Compound & Symmetry & Case & Theory & Remark & Result & experiment \\
\hline
hexagonal HgTe & P6$_{3}$mc & - & DFT-PBEsol & - & crystallographic density D$_{x}$ 7.867 g cm⁻³; mean NN distance 2.820 Å; lattice parameter a 4.606 Å; lattice constant c 15.08 Å; average of the 4 shortest interatomic distances from the Hg site 2.823 Å & HgTe (F-43m): density = 8.081 g/cm³ (single crystal, 290 K) \\
cubic TaO$_{2}$ & Fm$\bar{3}$m & pressurized to 6 GPa & DFT-PBEsol & - & volume per atom 10.0 Å3/atom & TaO2 (I41/a) at ambient pressure: volume = 11.31 Å³/atom (diffraction) \\
NbSe$_{2}$ & - & 2D sheet & DFT-PBEsol & without LO-TO splitting & highest phonon wavenumber at q = 0 (without LO–TO splitting) 295 cm^-1 & - \\
monoclinic AlAg$_{2}$LaO$_{4}$ & C2/m & pressurized to 10 GPa & revPBE+D3(BJ) & - & calculated lowest direct band-gap energy E$_{dir}$ 1.879 eV & - \\
FeBr$_{2}$ & - & 2D sheet, in-plane strain: +1%, biaxial & DFT-PBEsol & - & lowest zone-centre optic mode frequency (negative when imaginary) 91.97 cm^-1 & - \\
tetragonal TaAlSr$_{2}$O$_{6}$ & P4/mmm & - & r2SCAN+rVV10 & - & calculated energy gap 1.48 eV & - \\
hexagonal Co$_{3}$V$_{9}$Ge$_{7}$ & P$\bar{6}$ & - & DFT-PBE & - & volume per atom 13.7 Å3/atom & - \\
monoclinic SnCdO$_{3}$ & C2/m & - & TPSS & doubtful: it includes the strain energy of another functional's geometry & ΔH$_{f}$ -1.45 eV atom⁻¹ & - \\